Simulation summary

| crystal | symmetry | system | expt. | method | V/N [Å³ per atom] |
|---|---|---|---|---|---|
| RuCo4Si10 | C2/m | +1.5% uniaxial strain along [010] | - | PET-OMat-S (machine-learned potential) | 13.2 |
| ordered PtGe0.25Si0.75 | Pm, No. 6 | -1.5% uniaxial strain along [010] | - | DFT-PBEsol | 15.2 |
| yttrium aluminum gallium nitride YAl2GaN4 | Cmmm, No. 65 | +4.5% biaxial strain in the (010) plane | - | DFT-PBE | 11.0 |
| Si-III | - | +1.5% biaxial strain in the (001) plane | unstrained Si (Ia-3): volume = 18.26 Å³/atom (diffraction) | EDIP (force field) | 18.8 |
| diamond cubic Sn | - | at 2 GPa | Sn (Fd-3m) at ambient pressure: volume = 34.19 Å³/atom (diffraction) | DFT-r2SCAN | 34.0 |
| AlB2P3 | Fmm2, No. 42 | - | - | DFT (LDA) | 18.2 |
| hcp Fe | P63/mmc | - | Fe (Im-3m): volume = 11.64 Å³/atom (10 K, diffraction) | EAM (force field) | 12.3 |
| VHfCN | R3m | -0.5% biaxial strain in the (0001) plane | - | DFT-PBEsol | 10.1 |
| YLuO3 | P63/mmc | -1.2% uniaxial strain along [0001] | - | DFT-PBEsol | 14.4 |
| iron tin bismuth oxide Fe2SnBiO6 | R3, No. 146 | - | - | PBE+U | 12.7 |
| GeSi2Sb4 | P21/m, No. 11 | - | - | PET-OMat-S (machine-learned potential) | 33.2 |
| ordered NbMoSe2.5S0.5 | Pm, No. 6 | +0.8% biaxial strain in the (001) plane | - | GFN1-xTB (tight binding) | 19.0 |
| lanthanum iron aluminum oxide La2FeAlO6 | P4/mmm, No. 123 | - | - | DFT-PBEsol | 10.8 |
| platinum silicide PtSi | Pm-3m, No. 221 | - | PtSi (Pnma): volume = 14.95 Å³/atom (diffraction) | DFT-r2SCAN | 14.3 |
| ordered In0.5Ga0.5Sb | P3m1, No. 156 | - | - | DFT (LDA) | 30.8 |
| Hf2ZrGeO8 | P2, No. 3 | - | - | DFT-r2SCAN | 13.1 |
| palladium platinum germanide PdPt5Ge3 | Amm2, No. 38 | at 12 GPa | - | DFT-PBE | 15.0 |
| sulvanite-type Cu3TaTe4 | - | - | - | DFT-PBE | 27.1 |
| PdCuNiSn intermetallic | F-43m, No. 216 | at 5 GPa | - | DFT-PBEsol | 13.8 |
| ordered TlGaSe1.5Te0.5 | P3m1, No. 156 | - | - | MACE-MPA-0+D3(BJ) (machine-learned potential) | 27.8 |
| Ga2AlAs2Sb | P3m1, No. 156 | - | - | DFT-r2SCAN | 24.8 |
| Sr2IrO2S2 | I4/mmm, No. 139 | - | - | MACE-MPA-0 (machine-learned potential) | 18.5 |
| indium niobium oxide InNbO4 | P-4m2, No. 115 | at 6 GPa | InNbO4 (P2/c) at ambient pressure: volume = 11.96 Å³/atom (diffraction) | DFT-PBEsol | 10.8 |
| ordered Ga0.5Al0.5P | Cm, No. 8 | - | - | DFT-r2SCAN | 20.4 |
| ordered MgCuS1.25Se0.75 | R3m, No. 160 | - | - | DFT-PBEsol | 20.7 |
| InGa4Bi5 | R3m | - | - | PET-OMat-S (machine-learned potential) | 35.2 |
| vanadium platinum telluride VPtTe4 | P2/m, No. 10 | at 6 GPa | - | DFT-PBEsol | 22.7 |
| 2H-SnS2 | P-3m1, No. 164 | -3.6% uniaxial strain along [1-100] | - | PBE+D3(BJ) | 22.2 |
| strontium zirconium carbide SrZrC4 | C2/m, No. 12 | - | - | DFT-PBE | 14.4 |
| CaF2 | P42/mnm | +1.2% biaxial strain in the (001) plane | unstrained CaF2 (Fm-3m): volume = 13.59 Å³/atom (diffraction) | DFT-r2SCAN | 16.2 |
| titanium tungsten nickel silicide Ti2WNiSi4 | Pm, No. 6 | - | - | MACE-MPA-0 (machine-learned potential) | 13.8 |
| PtRh2Ni3Al6 intermetallic | Pmm2, No. 25 | +4.5% biaxial strain in the (100) plane | - | PET-MAD-S 1.6 (machine-learned potential) | 13.4 |